Simulation summary

LaH2I (space group R-3m) by r²SCAN+D3(BJ) -> cell volume per atom 20.8 Å³ per atom
B19 MoRh (space group Pmma) by LDA -> cell volume per atom 14.0 Å³ per atom
ScSbSe (space group P4/nmm), under uniaxial strain of +4.5% in the [001] direction by LDA -> cell volume per atom 23.6 Å³ per atom
IrPt (space group R-3m) by r2SCAN -> cell volume per atom 14.7 Å³ per atom
chalcopyrite CdGeAs2 by PBEsol -> cell volume per atom 25.0 Å³ per atom
TaV3Si2C2 (space group P3m1) by HSE06 -> cell volume per atom 11.6 Å³ per atom
VW2 (space group I4/mmm) by optB88-vdW -> cell volume per atom 15.2 Å³ per atom
LaRu2GeAs (space group I4mm) by r²SCAN+SOC -> cell volume per atom 18.7 Å³ per atom
Na2AgCl3 (space group Immm) by PBE0 -> cell volume per atom 22.3 Å³ per atom
KZnAs (space group P4/nmm) by HSE06 -> cell volume per atom 24.6 Å³ per atom; vs measured: KZnAs (P63/mmc): volume = 26.43 Å³/atom (diffraction)
ordered Cd0.2Zn0.8Se0.8Te0.2 (space group R3m), at 2 GPa by CHGNet 0.3.0 (machine-learned potential) -> cell volume per atom 24.8 Å³ per atom
NbV2Au3 (space group P4/mmm) by PBEsol -> cell volume per atom 15.6 Å³ per atom